{"formula": "ordered Tl2Sb0.5P0.5Bi", "sg": "I-4, tetragonal", "xc": "MACE-MPA-0 (machine-learned potential)", "E_form [eV per atom]": 0.20}
{"formula": "TiS3", "sg": "Cmcm, orthorhombic", "case": "+1.5% (010) biaxial strain, out-of-plane dimension fixed", "xc": "HSE06+D3(BJ)", "calculated energy gap [eV]": 1.00, "observed": "unstrained TiS3 (P21/m): band gap 1.3 eV"}
{"formula": "SrNi2F6", "sg": "P-31m, trigonal", "xc": "GGA-PBEsol", "average volume per atom [Å^3/atom]": 13.7}
{"formula": "CuMnAs", "sg": "P4/nmm, tetragonal", "case": "(001) plane strained biaxially by -2%", "xc": "GGA-PBEsol", "remark": "not the ground state", "density of electronic states g(E) within roughly 0.2 eV on either side of the Fermi level [states/eV per atom]": 0.631, "spin polarization near the Fermi level [%]": -11.90, "highest spin moment of any atom [μ_B]": 2.567, "energy difference ΔE with respect to the unstrained lattice [meV/atom]": 5.383, "average of the two in-plane principal stresses (tension taken as positive) [GPa]": -3.317, "observed": "CuMnAs (tetragonal Cu2Sb type, P4/nmm): ordered moment 3.6 μB (film, for Mn, 300 K, neutron diffraction)"}
{"formula": "Ir3Zn", "sg": "I4/mmm, tetragonal", "xc": "r2SCAN-L", "average volume per atom [Å^3/atom]": 14.3}
{"formula": "TiWInC", "sg": "P-6m2, hexagonal", "xc": "r²SCAN", "density of electronic states g(E) within roughly 0.2 eV on either side of the Fermi level [states/eV per atom]": 0.460}
{"formula": "MgSnO2", "sg": "I4mm, tetragonal", "case": "+1% (100) biaxial strain, out-of-plane dimension fixed", "xc": "rVV10", "energy difference ΔE with respect to the unstrained lattice [meV/atom]": 1.250, "average of the two in-plane principal stresses (tension taken as positive) [GPa]": 1.108}
{"formula": "Rb2TaSCl5", "sg": "I4mm", "xc": "HSE", "calculated smallest valence-to-conduction band gap at the same k-point [eV]": 3.482}
{"formula": "TiAs2O6ClF", "sg": "P3, trigonal", "xc": "BEEF-vdW", "remark": "doubtful", "electron band mass [mₑ]": 2.23}
{"formula": "TaCu2Al", "sg": "P4/mmm, tetragonal", "xc": "r2SCAN+rVV10", "E_form [eV per atom]": -0.12}
{"formula": "CrFeB2", "sg": "Amm2", "xc": "SCAN", "calculated energy gap [eV]": 0.00}
{"formula": "Pb4SnTe5", "sg": "R-3m, rhombohedral", "xc": "HSE", "calculated smallest valence-to-conduction band gap at the same k-point [eV]": 0.958, "observed": "Pb0.8Sn0.2Te (alloy, Fm-3m): band gap 0.21 eV (300 K, p-type, electrolyte contact, near-surface region, capacitance-voltage extrapolation)"}
{"formula": "BaCuAs2", "sg": "R-3m, rhombohedral", "case": "with the lattice vectors of BaRhAs2", "xc": "r2SCAN+SOC", "density of electronic states g(E) within roughly 0.2 eV on either side of the Fermi level [states/eV per atom]": 0.546, "⟨v_F⟩ [10⁵ m/s]": 5.316}
{"formula": "Ni3C", "sg": "R-3c, rhombohedral", "case": "+2% strain along [11-20], no Poisson relaxation", "xc": "r²SCAN", "density of electronic states g(E) within roughly 0.2 eV on either side of the Fermi level [states/eV per atom]": 0.627, "energy difference ΔE with respect to the unstrained lattice [meV/atom]": 3.406, "uniaxial stress (tension positive) [GPa]": 5.577}
{"formula": "NaLi2AgSr2S4", "sg": "Cm, monoclinic", "xc": "HSE", "remark": "doubtful: it includes the strain energy of another functional's geometry", "mixing enthalpy with respect to Cm NaLi3Sr2S4 and Cm NaAg3Sr2S4 [meV/atom]": 2.487}
{"formula": "Ge2MnSe4", "sg": "R-3m, rhombohedral", "case": "pressurized to 3 GPa", "xc": "rVV10", "remark": "without LO-TO splitting", "highest phonon wavenumber at q = 0 (without LO–TO splitting) [1/cm]": 268}
{"formula": "AlGa2PO7", "sg": "Cm, monoclinic", "xc": "GGA-PBEsol", "K_0 [GPa]": 167}
{"formula": "FeCoNi2", "sg": "P4/mmm", "case": "+1% biaxial strain in the (001) plane", "xc": "LDA", "net spin moment [μB/atom]": 1.31}
{"formula": "8H-SiC", "xc": "GFN1-xTB (tight binding)", "average volume per atom [Å^3/atom]": 11.3, "observed": "volume 10.34 Å³/atom (8-layer polytype, diffraction)"}
{"formula": "Rb2CdF2I2", "sg": "I4/mmm, tetragonal", "xc": "BEEF-vdW", "remark": "without LO-TO splitting", "highest phonon wavenumber at q = 0 (without LO–TO splitting) [1/cm]": 183}
{"formula": "AsN2F5", "sg": "Immm, orthorhombic", "xc": "r2SCAN+D3(BJ)", "remark": "doubtful", "hole conductivity effective mass (directional harmonic mean) [mₑ]": 4.536}
{"formula": "Na7LiO4", "sg": "Imm2", "xc": "MACE-MPA-0+D3(BJ) (machine-learned potential)", "average volume per atom [Å^3/atom]": 15.1}
{"formula": "ZnGa2SeS3", "sg": "Cm, monoclinic", "xc": "r²SCAN", "static dielectric constant κ": 9.0}
{"formula": "ordered ZrS1.75Te0.25", "sg": "R3m, rhombohedral", "xc": "GGA-PBEsol", "G_Hill [GPa]": 25.35, "E_Hill [GPa]": 62.76, "c11 [GPa]": 71.03, "c12 [GPa]": 21.72, "c13 [GPa]": 21.96, "c33 [GPa]": 87.33}
{"formula": "Sr2AuN", "sg": "R-3m, rhombohedral", "xc": "CAM-B3LYP", "calculated energy gap [eV]": 3.89}
{"formula": "MoPt2Co", "sg": "P4/mmm, tetragonal", "xc": "HSE", "remark": "doubtful: differences from other cells or methods may come from unequal k-meshes, smearings or other settings; without LO-TO splitting", "highest phonon wavenumber at q = 0 (without LO–TO splitting) [1/cm]": 243}
{"formula": "CaPd2PAs", "sg": "I4mm", "xc": "GGA-PBEsol", "lowest optical-branch frequency at the BZ center (negative for an imaginary mode) [1/cm]": 79.88, "phonon-limited in-plane resistivity ρ_ab at 300 K [μΩ-cm]": 31.94, "ρ_c (phonon-limited, 300 K) [μΩ-cm]": 13.46, "EPC constant λ": 0.473, "300 K electron mean free path [nm]": 6.525}
{"formula": "Mo2RuAl", "sg": "Immm", "xc": "WC", "average volume per atom [Å^3/atom]": 14.4}
{"formula": "TiZrGe", "sg": "Ima2", "xc": "GGA-PBEsol", "average volume per atom [Å^3/atom]": 17.7}
{"formula": "ordered MoGe0.5Si1.5", "sg": "C2, monoclinic", "xc": "r2SCAN+rVV10", "density of electronic states g(E) within roughly 0.2 eV on either side of the Fermi level [states/eV per atom]": 0.209}
{"formula": "β-TeO3", "case": "(0001) plane strained biaxially by -1.2%", "xc": "HSE", "calculated energy gap [eV]": 2.96, "observed": "unstrained TeO3 (VF3-type rhombohedral (phase I, beta-TeO3), R-3c): band gap 3.25 eV (powder)"}
{"formula": "Mo2Co3Ni", "sg": "P-6m2, hexagonal", "xc": "HSE", "remark": "doubtful", "lowest optical-branch frequency at the BZ center (negative for an imaginary mode) [1/cm]": -594.3}